{"formula": "FePd7", "sg": "Fm-3m", "xc": "r²SCAN", "Debye temperature from elastic constants [K]": 323.1}
{"formula": "PbO2", "sg": "Pnma", "case": "+1.5% biaxial strain in the (010) plane", "xc": "AM05", "remark": "doubtful: the average over energy may be far from the value at the Fermi level itself, and can even change the other way", "near-Fermi-level density of states (DOS, window half-width ≈ 0.4 eV) [states/eV per atom]": 0.572}
{"formula": "silicon(IV) oxide", "sg": "P6222", "case": "-1.6% strain applied along the [0001] axis", "xc": "HSE06@PBE", "calculated bandgap [eV]": 7.5, "measured": "unstrained SiO2 (quartz, P3121): band gap = 9.0 eV (approximate)"}
{"formula": "AgCo2AlTe4", "sg": "I-42m", "xc": "HSE", "remark": "not the ground state; doubtful: it relaxed to a cell whose proportions differ from the given one's by over 8%", "near-Fermi-level density of states (DOS, window half-width ≈ 0.2 eV) [states/eV per atom]": 0.438}
{"formula": "tetrataenite (NiFe)", "xc": "HSE", "net magnetic moment μ [μ_B/atom]": 1.9, "measured": "Fe0.5Ni0.5 (alloy, Fm-3m): saturation moment per atom = 1.69 μB (experimental value quoted from Swartzendruber et al.)"}
{"formula": "BaAl2TiO6", "sg": "R32", "xc": "rigid-ion Morse (force field)", "remark": "without LO-TO splitting", "maximum zone-center phonon frequency (no LO-TO splitting) [cm^-1]": 847}
{"formula": "Zr2PbB", "sg": "R-3m", "case": "same cell size and shape as Zr2GaB", "xc": "PBEsol+SOC", "near-Fermi-level density of states (DOS, window half-width ≈ 0.2 eV) [states/eV per atom]": 0.376}
{"formula": "Ta2MoO8", "sg": "Cmm2", "xc": "SCAN", "harmonic mean of the directional hole effective masses [m0]": 2.327}
{"formula": "CuHS", "sg": "Aem2", "xc": "r2SCAN+D3(BJ)", "electron band mass [m0]": 0.25}
{"formula": "MgCd3Te4", "sg": "P-4m2", "xc": "GGA-PBEsol", "mean atomic volume [Å^3/atom]": 34}
{"formula": "WCo2Pt", "sg": "P4/mmm", "xc": "GGA-PBEsol", "C33 [GPa]": 423.0, "C44 [GPa]": 197.9, "ν_VRH": 0.288, "polycrystalline P-wave velocity [km s⁻¹]": 5.588, "isotropic aggregate VS [km s⁻¹]": 3.048, "Debye temperature from elastic constants [K]": 435.9}
{"formula": "C5H3Cl2N", "sg": "Fmm2", "xc": "r2SCAN+rVV10", "heat of formation [eV per atom]": -0.1}
{"formula": "C4H3P3", "sg": "Pc", "xc": "DFT-LDA", "remark": "doubtful", "harmonic mean of the directional hole effective masses [m0]": 2.992}
{"formula": "K2CuAuCl6", "sg": "I4/mmm", "case": "biaxial ε∥ = +1.5%, (001) plane", "xc": "DFT-LDA", "remark": "doubtful: the result may owe much to the strain of another method's geometry", "calculated Eg (direct) [eV]": 0.733}
{"formula": "Zr6MoCu", "sg": "Pmmm", "xc": "BEEF-vdW", "calculated bandgap [eV]": 0.0}
{"formula": "Sr3Cu2Fe2O5S2", "sg": "I4/mmm", "case": "biaxial ε∥ = -2%, (001) plane", "xc": "GGA-PBEsol", "near-Fermi-level density of states (DOS, window half-width ≈ 0.4 eV) [states/eV per atom]": 0.341, "degree of spin polarisation around EF [%]": -32.41, "largest local magnetic moment (spin contribution) [Bohr magnetons]": 2.930, "elastic strain energy [meV/atom]": 7.758, "mean in-plane stress σ∥ (positive = tensile) [GPa]": -4.708}
{"formula": "NbMoSi2C4", "sg": "P3m1", "case": "P3m1 site ordering, fraction of unlike pairs = 10%", "xc": "HSE", "remark": "doubtful: it includes the strain energy of another functional's geometry", "heat of formation [eV per atom]": 0.1}
{"formula": "Ga2SSeTe", "sg": "Pm", "xc": "r2SCAN+D3(BJ)", "remark": "doubtful", "harmonic mean of the directional hole effective masses [m0]": 0.444}
{"formula": "SrIr2SiGe", "sg": "I4mm", "xc": "r²SCAN", "near-Fermi-level density of states (DOS, window half-width ≈ 0.2 eV) [states/eV per atom]": 0.240}
{"formula": "Zr2WSi2", "sg": "P4/mbm", "case": "+2.4% (001) biaxial strain, out-of-plane dimension fixed", "xc": "rev-vdW-DF2", "near-Fermi-level density of states (DOS, window half-width ≈ 0.2 eV) [states/eV per atom]": 0.353, "elastic strain energy [meV/atom]": 25.37, "mean in-plane stress σ∥ (positive = tensile) [GPa]": 9.487}
{"formula": "KNiO6I", "sg": "P312", "xc": "HSE", "mean atomic volume [Å^3/atom]": 14}
{"formula": "Cs3InF6", "sg": "I4/mmm", "xc": "DD-RSH-CAM", "photon energy at which the absorption coefficient reaches 10 μm⁻¹ [eV]": 11.46, "reflectivity R(λ = 589 nm) [%]": 2.577, "RI at 589 nm": 1.382, "imaginary part of the refractive index at 589 nm": 0.000, "RI at 193 nm": 1.426, "imaginary part of the refractive index at 193 nm": 0.000}
{"formula": "BaCaSb", "sg": "P4/nmm", "xc": "PET-MAD-S 1.6 (machine-learned potential)", "remark": "without LO-TO splitting", "maximum zone-center phonon frequency (no LO-TO splitting) [cm^-1]": 199}
{"formula": "Ag2ScAlO4", "sg": "P2/m", "xc": "SevenNet-0 (machine-learned potential)", "mean atomic volume [Å^3/atom]": 13}